Crystal, Case, Method, Remark, Result, observed
akimotoite (magnesium metasilicate), -, r²SCAN+D3(BJ), without LO-TO splitting, ω_max(Γ) 810 cm⁻¹, "highest zone-centre phonon 802 cm⁻¹ (powder, 293 K, Raman spectroscopy)"
L10 VPt, -2% equibiaxial strain in (001), WC, -, minimum optical phonon frequency ω_min at the Γ point (imaginary modes negative) 170.6 cm⁻¹, -